Sn5S9Se (space group No. 156) by GGA-PBE -> average electron effective mass 0.38 mₑ
NaLiO (space group No. 139) by MACE-MPA-0+D3(BJ) (machine-learned potential) -> volume 14.2 Å³/atom
norsethite MgBaC2O6 (space group No. 166), +2.25% biaxial strain in the (10-10) plane by PET-OMAD-S (machine-learned potential) -> E_strained − E_unstrained 5.070 meV/atom, ⟨σ∥⟩ (tension positive) 2.853 GPa
Mo2SSe3, 2D sheet, +0.75% biaxial strain in its plane by rSCAN -> average electron effective mass 0.48 mₑ
B13P2 (space group No. 166), at 8 GPa by SCAN -> density of states N(E) averaged over approximately EF ± 0.4 eV 0.185 states/eV per atom
RuVO4 (space group Cmmm), +1% biaxial strain in the (001) plane, other dimensions held by PBEsol+U -> calculated band gap Eg 0.00 eV
InAg2Au (space group No. 156) by PET-OMat-S (machine-learned potential) -> Voigt–Reuss–Hill shear modulus 14.05 GPa, modulus of elasticity (Hill average) 39.43 GPa, C11 70.03 GPa, C12 56.49 GPa, C13 73.18 GPa, C33 126.7 GPa
Pt3Ge2 (space group Cmcm), +2.4% uniaxial strain along [010] by SevenNet-0 (machine-learned potential) -> volume 16.7 Å³/atom [experiment: unstrained Pt3Ge2 (Pnma): volume = 15.83 Å³/atom (diffraction)]
In2PBi (space group No. 160) by r2SCAN meta-GGA -> volume 31.7 Å³/atom
LiF2H (space group No. 166), +1% biaxial strain in the (0001) plane by PET-OMat-S (machine-learned potential) -> E_strained − E_unstrained 0.396 meV/atom, ⟨σ∥⟩ (tension positive) 0.678 GPa
AlB2-type HfB2 (space group P6/mmm), +3% uniaxial strain along [0001], other dimensions held by r2SCAN meta-GGA -> density of states N(E) averaged over approximately EF ± 0.2 eV 0.092 states/eV per atom, E_strained − E_unstrained 11.43 meV/atom, σ (uniaxial, tension positive) 12.93 GPa
Sb2Te2ClI (space group P3m1) by PBE+D3(BJ) -> C13 13.78 GPa, C33 30.11 GPa, C44 12.30 GPa, Hill-averaged Poisson ratio 0.259